Computed values

DFT-PBE predicts that InAlO3 (space group R-3c) has a calculated Eg of 2.04 eV.

WC gives PtPdGe2 (space group Pmc21) a calculated Eg of 0.00 eV.

WC gives Fe4Co3Pt (space group Cmmm) (+2% uniaxial strain along [010]) a calculated Eg of 0.00 eV.

In the lab, unstrained AgAlO2 (Pna21) shows a band gap of 2.95 eV (powder). GW (G0W0@PBEsol) gives 2H-silver aluminate (biaxial ε∥ = +1.5%, (0001) plane) a calculated Eg of 2.81 eV.

HSE06@PBE gives a two-dimensional crystal of Hf2ZrS2Se4 (in-plane strain: -1%, biaxial) a calculated Eg of 1.38 eV.

PBE+D3(BJ) gives BiF3 (space group P63/mmc) a calculated Eg of 5.20 eV.

PBE+D3(BJ) predicts that MgZnSnO4 (space group Imma, no. 74) (biaxial ε∥ = +1%, (001) plane) has a calculated Eg of 1.46 eV.

As measured, unstrained LaAlO3 (amorphous) has a band gap of 5.6 eV. GW (G0W0@PBE) gives cubic lanthanum aluminate (space group Pm-3m, no. 221) (ε_[111] = +1.6%, uniaxial) a calculated Eg of 4.70 eV.